Calculated properties

At the GFN1-xTB (tight binding) level, Sn3Ge6Si (space group R3m) (+0.5% biaxial strain in the (0001) plane) shows an average volume per atom of 26.6 Å3/atom.
According to GGA-PBEsol, Ge₅SiN₈ (space group F4̄3m) has a hole effective mass mh* harmonically averaged over directions of 0.690 m_0.
At the revPBE+D3(BJ) level, wurtzite aluminum arsenide (space group P6₃mc) ((0001)-plane biaxial strain: +1%) shows an energy difference ΔE with respect to the unstrained lattice of 2.334 meV atom⁻¹ and a mean in-plane normal stress in the tension-positive convention of 1.674 GPa.
At the PET-OMAD-S (machine-learned potential) level, CdZnSe2 (space group R-3m) shows an average volume per atom of 20.3 Å3/atom.
At the GGA-PBEsol level, Na₅LiSe₆ (space group P6̄2m) shows an electronic DOS in a window of about ±0.4 eV centered on the Fermi energy of 0.286 states/eV per atom.
According to GGA-PBE, La₂YLuO₆ (space group Pm) has an average volume per atom of 15.3 Å3/atom.
According to RPBE, NiV₂ (space group Fm3̄m) has a formation enthalpy of 0.49 eV/atom.
At the GFN1-xTB (tight binding) level, WMo₂VS₈ (space group Pmm2) ((001)-plane biaxial strain: +3%) shows an average volume per atom of 17.7 Å3/atom.
According to r2SCAN meta-GGA, Sn₃Ge₃Si₂ (space group P3m1) ((112̄0)-plane biaxial strain: +0.5%) has a calculated E_gap of 0.00 eV.
At the PET-OMat-S (machine-learned potential) level, IrCoGeSi (space group P2₁) (+1.5% [100] uniaxial strain, lateral dimensions fixed) shows an energy difference ΔE with respect to the unstrained lattice of 1.612 meV atom⁻¹ and a σ (uniaxial, tension positive) of 2.540 GPa.
According to SevenNet-0 (machine-learned potential), In₂GeSiO₇ (space group Cm) ((001)-plane biaxial strain: +1.2%) has an energy difference ΔE with respect to the unstrained lattice of 1.859 meV atom⁻¹ and a mean in-plane normal stress in the tension-positive convention of 1.917 GPa.
At the GGA-PBE level, W2S3Se (space group P3m1) (+2% uniaxial strain along [11-20]) shows a calculated E_gap of 0.81 eV.
At the HSE06@PBE level, KLaHf₂O₆ (space group Amm2) (at 8 GPa) shows a calculated lowest direct bandgap of 5.496 eV.
At the GGA-PBEsol level, 4H-SiC (space group P63mc) (-1.6% biaxial strain in the (0001) plane) (remark: without LO-TO splitting) shows a highest phonon wavenumber at q = 0 (without LO–TO splitting) of 923 cm-1. In the lab, unstrained SiC (3C (zinc blende), F-43m) shows a highest zone-centre phonon of 797.5 cm⁻¹ (292 K, FTIR reflectance).
At the GW (G0W0 from PBE) level, SnPN₃ (space group Amm2) shows a calculated lowest direct bandgap of 2.644 eV.
At the GGA-PBEsol level, CdZnSeTe (space group P3m1) (+1.6% uniaxial strain along [11-20]) shows an energy difference ΔE with respect to the unstrained lattice of 0.818 meV atom⁻¹ and a σ (uniaxial, tension positive) of 0.671 GPa.